Simulation summary

PBEsol gives BaSrCa2Si2 [Pmn21] (remark: without LO-TO splitting) a highest optical phonon frequency at Γ of 234 cm^-1.

HSE06 gives VB2 [R-3m] (remark: without LO-TO splitting) a highest optical phonon frequency at Γ of 1000 cm^-1.

r2SCAN predicts that ordered Ga0.5Al0.5N [#115] (at a pressure of 7.5 GPa) (remark: without LO-TO splitting) has a highest optical phonon frequency at Γ of 821 cm^-1.

r2SCAN gives MgHgZnCdTe4 [#8] ((010)-plane biaxial strain: -1%) (remark: without LO-TO splitting) a highest optical phonon frequency at Γ of 258 cm^-1.

vdW-DF3-opt2 predicts that CrB-type VB [Cmcm] (remark: without LO-TO splitting) has a highest optical phonon frequency at Γ of 780 cm^-1.

LDA gives β-molybdenum disilicide [#180] (remark: without LO-TO splitting) a highest optical phonon frequency at Γ of 423 cm^-1. Measurements on MoSi2 (I4/mmm) find a highest zone-centre phonon of 440 cm⁻¹ (Raman scattering).

r2SCAN gives MgPbC4N4S4 [#82] (remark: without LO-TO splitting) a highest optical phonon frequency at Γ of 2192 cm^-1.

PBEsol gives CdMgSSe [#160] (+1.5% (0001) biaxial strain, out-of-plane dimension fixed) (remark: without LO-TO splitting) a highest optical phonon frequency at Γ of 345 cm^-1.

PBEsol gives Ta2Ti2GeSi [#99] (remark: without LO-TO splitting) a highest optical phonon frequency at Γ of 416 cm^-1.

PET-MAD-S 1.6 (machine-learned potential) gives silicon carbide [#44] (remark: without LO-TO splitting) a highest optical phonon frequency at Γ of 878 cm^-1. Experiment gives SiC (3C (zinc blende), F-43m) a highest zone-centre phonon of 797.5 cm⁻¹ (292 K, FTIR reflectance).

r2SCAN predicts that Sr2ScNbO6 [#12] ([001], [010] shear strain component = +3.6%) (remark: without LO-TO splitting) has a highest optical phonon frequency at Γ of 818 cm^-1.

MACE-MPA-0 (machine-learned potential) predicts that Ba4ZnO5 [#79] (remark: without LO-TO splitting) has a highest optical phonon frequency at Γ of 436 cm^-1.

PET-OMAD-S (machine-learned potential) predicts that molybdenum diarsenide [#12] (at a pressure of 20 GPa) (remark: without LO-TO splitting) has a highest optical phonon frequency at Γ of 367 cm^-1.

PET-MAD-S 1.6 (machine-learned potential) predicts that ZrPt2 [Immm] (remark: without LO-TO splitting) has a highest optical phonon frequency at Γ of 173 cm^-1.

PET-OMAD-S (machine-learned potential) predicts that Y2CuAgSn [Amm2] (remark: without LO-TO splitting) has a highest optical phonon frequency at Γ of 192 cm^-1.

PBEsol predicts that orthorhombic platinum monogermanide (+3% (001) biaxial strain, out-of-plane dimension fixed) (remark: without LO-TO splitting) has a highest optical phonon frequency at Γ of 232 cm^-1.

PBEsol gives SrScGa [#129] (remark: without LO-TO splitting) a highest optical phonon frequency at Γ of 208 cm^-1.

PBEsol gives Sc2SiTe [#166] ((10-10)-plane biaxial strain: -1%) (remark: without LO-TO splitting) a highest optical phonon frequency at Γ of 326 cm^-1.

PBEsol predicts that BaAg3Si [#107] (remark: without LO-TO splitting) has a highest optical phonon frequency at Γ of 275 cm^-1.

rVV10 predicts that stannous bromide [#12] (remark: without LO-TO splitting) has a highest optical phonon frequency at Γ of 153 cm^-1.

MACE-MPA-0 (machine-learned potential) predicts that Sr2Ru4Si3Ge [#38] (at a pressure of 7.5 GPa) (remark: without LO-TO splitting) has a highest optical phonon frequency at Γ of 363 cm^-1.

HSE06 predicts that Ga2AlPSb2 [#119] (remark: without LO-TO splitting) has a highest optical phonon frequency at Γ of 290 cm^-1.

r2SCAN+D3(BJ) predicts that HfSnS2Se2 [#8] ([001] axis strained uniaxially by -3%) (remark: without LO-TO splitting) has a highest optical phonon frequency at Γ of 325 cm^-1.

HSE06 predicts that HgZn4Te5 [I-4m2] (at 2 GPa) (remark: without LO-TO splitting) has a highest optical phonon frequency at Γ of 204 cm^-1.